Crystal; Space group; Case; Method; Remark; Result; observed
MnFePt2Ni4; C2/m; +0.75% uniaxial strain along [001]; RPBE; -; "D(E) averaged from about 0.2 eV below to about 0.2 eV above EF 0.713 states/eV per atom; spin polarisation of the electronic states near the Fermi level -43.95 %; largest atomic spin magnetic moment 3.482 μ_B"; -
In2SbF; P-6m2; at 4 GPa; LDA; doubtful; D(E) averaged from about 0.2 eV below to about 0.2 eV above EF 0.451 states/eV per atom; -
Bi2MnAlO6; R3; -; LAK; -; "D(E) averaged from about 0.2 eV below to about 0.2 eV above EF 0.299 states/eV per atom; spin polarisation of the electronic states near the Fermi level 100 %; largest atomic spin magnetic moment 3.753 μ_B"; -
bcc Na; -; -; PBE; -; "D(E) averaged from about 0.2 eV below to about 0.2 eV above EF 0.453 states/eV per atom; average band velocity magnitude at EF 10.91 10⁵ m/s; Voigt–Reuss–Hill shear modulus 2.74 GPa; Hill-averaged Young's modulus 7.38 GPa; C11 8.83 GPa; C12 7.51 GPa"; shear modulus 2.53 GPa, Young's modulus 6.8 GPa (bcc, 298 K), C11 7.32 GPa (single crystal, 298 K), C12 6.2 GPa (bcc, 298 K)
CSi3; P3m1; -; PBE; -; "D(E) averaged from about 0.2 eV below to about 0.2 eV above EF 0.213 states/eV per atom; average band velocity magnitude at EF 4.971 10⁵ m/s"; -
TlHg3; Pm-3m; on the lattice of MgHg3; PBE; -; D(E) averaged from about 0.2 eV below to about 0.2 eV above EF 0.273 states/eV per atom; -
Li2CoGeO4; P2/m; -; PBEsol; -; "D(E) averaged from about 0.2 eV below to about 0.2 eV above EF 0.363 states/eV per atom; spin polarisation of the electronic states near the Fermi level -99.22 %; largest atomic spin magnetic moment 2.474 μ_B"; -
TiNb2MoN4; P3m1; +1% biaxial strain in the (11-20) plane; revPBE; -; D(E) averaged from about 0.2 eV below to about 0.2 eV above EF 0.389 states/eV per atom; -
cubic LaH2; -; -; WC; -; "D(E) averaged from about 0.2 eV below to about 0.2 eV above EF 0.318 states/eV per atom; average band velocity magnitude at EF 5.083 10⁵ m/s; ħω_p (directional average) 3.955 eV; direction-averaged ρλ 16.68 10⁻¹⁶ Ω m²"; LaH2 (Fm-3m): plasma energy 3.88 eV (film, ellipsometry)
HfPdSe4; P2/m; -; PBE; -; D(E) averaged from about 0.2 eV below to about 0.2 eV above EF 0.277 states/eV per atom; -
RuIr; P-6m2; -1% biaxial strain in the (0001) plane; PBE; -; "D(E) averaged from about 0.2 eV below to about 0.2 eV above EF 0.912 states/eV per atom; average band velocity magnitude at EF 5.502 10⁵ m/s; energy difference ΔE with respect to the unstrained lattice 6.523 meV/atom; average in-plane normal stress (+ tensile, − compressive) -7.568 GPa"; -
La2MnAlO6; P4/mmm; at 16 GPa; SCAN; -; "D(E) averaged from about 0.2 eV below to about 0.2 eV above EF 0.191 states/eV per atom; largest atomic spin magnetic moment 3.059 μ_B"; -
Hg2CrO4; I4/mmm; -; TPSS; -; "D(E) averaged from about 0.2 eV below to about 0.2 eV above EF 0.306 states/eV per atom; spin polarisation of the electronic states near the Fermi level 29.08 %; largest atomic spin magnetic moment 1.166 μ_B"; -
InScAsI; P-6m2; at 2 GPa; r2SCAN+rVV10; -; D(E) averaged from about 0.2 eV below to about 0.2 eV above EF 0.495 states/eV per atom; -
AuBiS2; P3m1; -; rev-vdW-DF2; -; "D(E) averaged from about 0.2 eV below to about 0.2 eV above EF 0.274 states/eV per atom; average band velocity magnitude at EF 4.979 10⁵ m/s"; -
In2Cu; I4/mmm; -; PBE+D3(BJ); -; D(E) averaged from about 0.2 eV below to about 0.2 eV above EF 0.369 states/eV per atom; -